Calculated properties

At the r²SCAN level, TaSiN₃ (Pmn2₁) shows an enthalpy of formation of -1.2 eV per atom.
At the r2SCANh level, CuAl2PN4 (I-42m) shows an enthalpy of formation of -1.0 eV per atom.
At the r2SCAN+U level, β′-MoO₃ shows an enthalpy of formation of -1.9 eV per atom. In the lab, MoO3 (orthorhombic, Pnma) shows a formation enthalpy of -745.17 kJ/mol (298.15 K, combustion calorimetry).
According to r2SCAN+U, AuHfTiO₅ (P2₁/c) has an enthalpy of formation of -2.7 eV per atom.
At the r2SCAN+U level, 2H-CuCoO₂ shows an enthalpy of formation of -1.1 eV per atom.
At the r2SCAN+rVV10 level, Ga₃Te₂ (P3m1) shows an enthalpy of formation of -0.3 eV per atom.
According to r2SCAN+rVV10, ordered MgTe₀.₂₅Se₀.₇₅ (R3m) has an enthalpy of formation of -1.3 eV per atom.
At the r2SCAN+rVV10 level, YRhOsS₅ (C2/m) shows an enthalpy of formation of -1.0 eV per atom.
At the r2SCAN+rVV10 level, FeScAlCrTe₆ (P2₁/m) shows an enthalpy of formation of -0.6 eV per atom.
At the r2SCAN+U level, NaCe2Cl6 (P42/m) shows an enthalpy of formation of -2.4 eV per atom.
According to r²SCAN, AgAl3O5 (P-3m1) has an enthalpy of formation of -2.8 eV per atom.
According to r²SCAN, CsNiO2 (I-42d) has an enthalpy of formation of -1.2 eV per atom.
At the r²SCAN level, Mn4Al11 (P-1) shows an enthalpy of formation of -0.2 eV per atom. As measured, Mn4Al11 (P-1) has a formation enthalpy of -318.1 kJ/mol.
At the r2SCAN+U level, Fe3MoO6 (Ia-3) shows an enthalpy of formation of -1.6 eV per atom.
According to r²SCAN, HfCrSn2 (Pbam) (no spin) has an enthalpy of formation of 0.0 eV per atom.
According to r²SCAN, Pd₃Te₂ (P4̄2₁m) has an enthalpy of formation of -0.3 eV per atom.
According to r²SCAN, ordered Sn₀.₅Ge₀.₂₅Si₀.₂₅ (P2₁/m) has an enthalpy of formation of 0.0 eV per atom.
According to r²SCAN, LaYCrO₆ (P4/nmm) has an enthalpy of formation of -2.8 eV per atom.
At the r²SCAN level, U₄Co₃Ni (P4̄m2) shows an enthalpy of formation of -0.2 eV per atom.
At the r²SCAN level, ZrNbWN₅ (P2₁/c) shows an enthalpy of formation of -1.1 eV per atom.
According to r2SCAN+rVV10, GaHfSbO₆ (P312) has an enthalpy of formation of -2.5 eV per atom.
At the r2SCAN+rVV10 level, OsSe6 (P21) shows an enthalpy of formation of -0.1 eV per atom.
According to r2SCAN+rVV10, ScSnSbS5 (P21/m) has an enthalpy of formation of -1.0 eV per atom.
According to PBEsol, Zr₄V₃CrAs₄ (Pm) has an enthalpy of formation of -0.9 eV per atom.